First-principles data

CoNiCu4 (R-3m); DFT (PBEsol); magnetization M: 0.25 μB/atom
Bi2RuAlO6 (Pmm2); DFT (PBE); N(E) within ~0.2 eV of E_F: 0.266 states/eV per atom; spin polarization near the Fermi level: -64.08 %; largest local magnetic moment (spin contribution): 0.805 μB
LiAg3H4F8 (R-3m); DFT (PBEsol); electron effective mass: 0.60 m_e
Ca3ZnF8 (Cmmm), -1.2% biaxial strain in the (100) plane; DFT (PBEsol); volume: 14.3 A^3/atom
LaP5 (P2_1/m), +1.5% biaxial strain in the (001) plane; DFT (PBEsol) (remark: doubtful: this method may have relaxed the cell to another structure than the given one); unit cell dimension a: 4.699 angstrom; b-axis lattice constant: 9.752 angstrom; unit-cell parameter c: 5.602 angstrom; D_calc: 4.021 g/cm^3; mean nearest-neighbor separation: 2.314 angstrom; shortest La–neighbor distance in the first coordination shell: 2.878 angstrom; vs experiment: LaP5 (P21/m): a = 4.885, b = 9.673, c = 5.577 Å (diffraction, on the paper's own axes)
SrNi5 (P6/mmm); PET-OMat-S (machine-learned potential); formation energy per atom: -0.02 eV/atom
HfSi5C4Ge2 (Pmm2), +1.6% biaxial strain in the (100) plane; DFT (PBE); volume: 14.8 A^3/atom
BiNbS2Se2, ultrathin sheet; WC; calculated energy band gap: 0.24 eV
ordered Ga0.75Al0.25Sb (Amm2), +2% uniaxial strain along [010]; DFT-LDA; unit cell dimension a: 4.300 angstrom; b-axis lattice constant: 8.769 angstrom; unit-cell parameter c: 12.02 angstrom; D_calc: 5.300 g/cm^3; mean nearest-neighbor separation: 2.633 angstrom; shortest Ga–neighbor distance in the first coordination shell: 2.629 angstrom
Ti3Pd3GeSi2 (P-62m), -3.6% biaxial strain in the (0001) plane; SCAN; N(E) within ~0.2 eV of E_F: 0.555 states/eV per atom
Cd6S3SeTe2 (P3m1), +2% biaxial strain in the (11-20) plane; Stillinger-Weber (force field); volume: 28.8 A^3/atom
HfSSe (P3m1); HSE06@PBE; calculated minimum vertical band gap: 2.536 eV